First-principles data

Measurements on O3Sc2 (Ia-3) find a volume of 11.89 Å³/atom (296 K, diffraction). According to DFT-r2SCAN, O3Sc2 (R-3) has a volume of 12.4 Å³ per atom.
At the DFT-HSE06 level, Lu2O6PdZn (R-3) shows a formation energy of -2.16 eV per atom.
At the DFT-r2SCAN level, AlGaN2 (R3m) (-0.8% biaxial strain in the (0001) plane) shows an energy relative to the unstrained cell of 2.180 meV/atom and a mean in-plane stress, positive in tension of -4.057 GPa.
At the DFT-HSE06 level, AlBInSb3 (P3m1) shows a formation energy of 0.17 eV per atom.
According to mBEEF, HfAsBi (P4/nmm) has a volume of 23.3 Å³ per atom.
At the DFT-r2SCAN level, Ag6Al (C2/m) shows a density of states within about 0.2 eV of the Fermi level of 0.272 states/eV per atom.
According to DFT-PBEsol, AgIn3La2 (Cm) has a longitudinal speed of sound in a polycrystal of 3.759 km/s, a transverse speed of sound in a polycrystal of 2.114 km/s and an elastic Debye temperature of 235.6 K.
According to MS-B86bl, MoSi2 (P4/mmm) has a density of states within about 0.2 eV of the Fermi level of 0.609 states/eV per atom.
At the DFT-r2SCAN level, MoNiO3 (R-3) (+2% biaxial strain in (0001), no Poisson relaxation) shows a density of states within about 0.2 eV of the Fermi level of 0.366 states/eV per atom, a spin polarisation near the Fermi level of 57.46 %, a largest spin moment on one atom of 1.517 μB, an energy relative to the unstrained cell of 11.11 meV/atom and a mean in-plane stress, positive in tension of 8.166 GPa.
According to BLYP, NaMgBN2 (I-4m2) has a mean electronic relative permittivity of 2.998, a long-wavelength refractive index (mean over directions) of 1.731 and a birefringence (extraordinary less ordinary index) of 0.226.
According to PET-OMat-S (machine-learned potential), C4SiTaV2 (P3m1) (+1% biaxial strain parallel to (10-10)) has a volume of 12.1 Å³ per atom.
At the DFT-PBEsol level, Sc2PdCu (P4/mmm) shows a computed band gap of 0.00 eV.
At the DFT-HSE06 level, Al2CuW (P4/mmm) shows a density of states within about 0.2 eV of the Fermi level of 0.432 states/eV per atom and a mean Fermi velocity of 6.794 10⁵ m/s.
According to DFT-r2SCAN, CCuIrY2 (P4/mmm) (in the Y2IrAuC lattice) has a mean distance to the nearest neighbour of 2.399 Å and a mean distance from the Cu site to its 22 nearest neighbours of 3.604 Å.
At the DFT-PBEsol level, MgCdHg2Te4 (P3m1) shows a lowest optical phonon at the zone centre (negative if imaginary) of 18.44 cm⁻¹, a mean lattice thermal conductivity at 300 K of 1.523 W/(m K), a lattice thermal conductivity across the c axis at 300 K of 1.733 W/(m K), a lattice thermal conductivity along the c axis at 300 K of 1.102 W/(m K) and a mean lattice thermal conductivity at 300 K with a single isotope of each element of 1.535 W/(m K).
At the DFT (LDA) level, Cu2Ga2ScY (P-3m1) shows a density of states within about 0.2 eV of the Fermi level of 0.499 states/eV per atom.